Simulation summary

* MoWNb (P3m1, trigonal): PBEsol phonon-limited basal-plane resistivity at room temperature 4.013 uOhm cm, phonon-limited resistivity along the c axis at room temperature 3.942 uOhm cm, e-ph coupling constant 0.235, electron mean free path λ (300 K) 19.86 nm
* AlGa2Zr6 (P-62m, hexagonal): r2SCAN phonon-limited basal-plane resistivity at room temperature 174.8 uOhm cm, phonon-limited resistivity along the c axis at room temperature 67.42 uOhm cm, e-ph coupling constant 0.765, electron mean free path λ (300 K) 1.542 nm
* PtBaSb (P-6m2, hexagonal): PBEsol phonon-limited basal-plane resistivity at room temperature 38.56 uOhm cm, phonon-limited resistivity along the c axis at room temperature 386.9 uOhm cm, e-ph coupling constant 0.866, electron mean free path λ (300 K) 3.364 nm
* ScY3C2Te2 (P3m1, trigonal): r2SCAN (remark: doubtful) phonon-limited basal-plane resistivity at room temperature 94.75 uOhm cm, phonon-limited resistivity along the c axis at room temperature 296.1 uOhm cm, e-ph coupling constant 0.273, electron mean free path λ (300 K) 6.713 nm
* ZnLaAs (P3m1, trigonal), same cell size and shape as LaAuAs: PBEsol (remark: doubtful) phonon-limited basal-plane resistivity at room temperature 95.33 uOhm cm, phonon-limited resistivity along the c axis at room temperature 156.3 uOhm cm, e-ph coupling constant 0.546, electron mean free path λ (300 K) 9.554 nm
* Ta4ON (I-4m2, tetragonal), same cell size and shape as Ta4CN: PBEsol phonon-limited basal-plane resistivity at room temperature 27.90 uOhm cm, phonon-limited resistivity along the c axis at room temperature 36.82 uOhm cm, e-ph coupling constant 0.618, electron mean free path λ (300 K) 4.833 nm
* Al3AuPd2 (P4/mmm, tetragonal): r2SCAN phonon-limited basal-plane resistivity at room temperature 8.633 uOhm cm, phonon-limited resistivity along the c axis at room temperature 10.00 uOhm cm, e-ph coupling constant 0.447, electron mean free path λ (300 K) 13.08 nm
* Ru2Pt (P-62m): r2SCAN phonon-limited basal-plane resistivity at room temperature 29.80 uOhm cm, phonon-limited resistivity along the c axis at room temperature 22.49 uOhm cm, e-ph coupling constant 0.746, electron mean free path λ (300 K) 2.723 nm
* IrO2 (P42/mnm): PBEsol phonon-limited basal-plane resistivity at room temperature 6.902 uOhm cm, phonon-limited resistivity along the c axis at room temperature 11.08 uOhm cm, e-ph coupling constant 0.155, electron mean free path λ (300 K) 16.46 nm [expt.: resistivity 28 μΩ cm (rutile, single crystal, in the basal plane, 300 K, resistivity), resistivity 49 μΩ cm (rutile, single crystal, along c, 300 K, resistivity)]
* W2SrSi2C (P4/mmm, tetragonal): r2SCAN phonon-limited basal-plane resistivity at room temperature 40.69 uOhm cm, phonon-limited resistivity along the c axis at room temperature 137.2 uOhm cm, e-ph coupling constant 0.704, electron mean free path λ (300 K) 3.776 nm
* V3HfC2N2 (P3m1, trigonal): r2SCAN (remark: doubtful) phonon-limited basal-plane resistivity at room temperature 126.2 uOhm cm, phonon-limited resistivity along the c axis at room temperature 47.16 uOhm cm, e-ph coupling constant 0.984, electron mean free path λ (300 K) 1.371 nm
* AgSc4Zr (P4/mmm), on the lattice of MgSc4Zr: PBEsol phonon-limited basal-plane resistivity at room temperature 74.21 uOhm cm, phonon-limited resistivity along the c axis at room temperature 162.3 uOhm cm, e-ph coupling constant 0.744, electron mean free path λ (300 K) 1.847 nm